First-principles data

[GGA-PBEsol] K2 Pb1 Sb2 Sn1 (P3m1): polycrystalline shear modulus in the Voigt-Reuss-Hill approximation = 12.47 GPa, Young's modulus (Voigt–Reuss–Hill average) = 31.41 GPa, C11 = 42.82 GPa, C12 = 15.57 GPa, C13 = 13.92 GPa
[rSCAN] InGa3O6 (R-3), on the lattice of InAl3O6: calculated minimum direct band gap = 3.763 eV; vs experimental value: In0.5Ga1.5O3 (alloy, monoclinic beta-Ga2O3 type (dominant), C2/m): band gap 4.55 eV (film)
[mBEEF] Fe2 O9 Pb1 Sr3 (P-3m1): density of states within about 0.4 eV of the Fermi energy = 0.099 states/eV per atom, spin polarization near E_F = 73.68 %, max. atomic spin moment m_s = 3.422 Bohr magnetons
[rVV10] S2 Se2 Sn1 Ti1 (P-3m1): average volume per atom = 23.4 Å³ per atom